DFT results

compound; space group; system; experiment; theory; remark; result
monoclinic CuGa2(SeO3)4; P21/c; -; -; r2SCAN+U+rVV10; the magnetic order is undecided; net magnetization 0.00 μ_B/atom
Zn(OH)2; P212121; -; -; HSE06+D3; -; "highest zone-centre vibrational wavenumber from HSE06, excluding the LO shift 3420 1/cm; relative contribution of the most intense peak to the total infrared intensity at the HSE06 level 28 %; IR intensity of the strongest mode (HSE06) 1223 km/mol per formula unit; total IR intensity per unit volume (HSE06) 85.75 km/mol per Å³; frequency ω of the mode with the highest IR intensity at the HSE06 level 3346 1/cm"
hexagonal Gd2CI; P63/mmc; -; -; r2SCAN meta-GGA; -; E_f -0.90 eV/atom
tetragonal barium tritelluride; P-421m; -; -; r2SCAN+rVV10; -; incompressibility 29 GPa
trigonal ZrVCl6; P-31c; -; -; r2SCAN+D3; -; E_f -2.01 eV/atom
tetragonal TiGeO4; P-421m; -; -; HSE06 hybrid DFT; -; net magnetization 0.00 μ_B/atom
tetragonal ordered Cd0.5Zn0.5Te; I-42d; -; Cd0.5Zn0.5Te (alloy, F-43m): thermal conductivity 2.473 W/(m K) (295 K, photopyroelectric diffusivity and effusivity); r2SCAN+rVV10; -; "lattice thermal conductivity along the a axis at 300 K from the Boltzmann transport equation with r2SCAN 5.50 W/mK; κ_lat,b (300 K, BTE, r2SCAN) 5.50 W/mK; lattice thermal conductivity along the c axis at 300 K (BTE, r2SCAN) 5.07 W/mK; mean free path above which phonons carry half of the heat at 300 K (Boltzmann transport, r²SCAN) 171.3 nm; isotopically pure average lattice thermal conductivity at 300 K (r2SCAN, BTE) 5.43 W/mK; four-phonon contribution to the total scattering rate of heat-carrying phonons at 300 K (BTE, r2SCAN) 21.4 %"
AgHg2InTe4; I-42m; -; -; r2SCAN meta-GGA; -; "G 14 GPa; modulus of elasticity in tension 37 GPa"
tetragonal ordered Mg0.75Cd0.25Te; P-4m2; -; -; r2SCAN+rVV10, quasi-harmonic to first order; -; "mean linear CTE (300–1000 K, r2SCAN) 5.4 10⁻⁶/K; isochoric temperature derivative of pressure at 300 K from r2SCAN 0.57 MPa/K; mode-averaged Grüneisen parameter at 300 K calculated with the r²SCAN functional 0.49; αV/3 at 300 K (r2SCAN) 4.9 10⁻⁶/K"
ScNb2C3; Pnma; -; -; r2SCAN meta-GGA; -; E_f -0.74 eV/atom
rhombohedral ordered AlTe0.5Se0.5; R3m; gap: G0W0, wavelength: 589, thickness: 500; -; G₀W₀@r2SCAN (with r2SCAN's spin-orbit coupling added); -; "calculated band gap including spin-orbit coupling 2.11 eV; calculated offset of the smallest direct gap above the band gap in the presence of spin-orbit interaction 0.41 eV"
zinc-blende calcium monotelluride; -; -; CaTe (Fm-3m): optical gap 4.1 eV; r2SCAN+rVV10; -; calculated E_gap 3.30 eV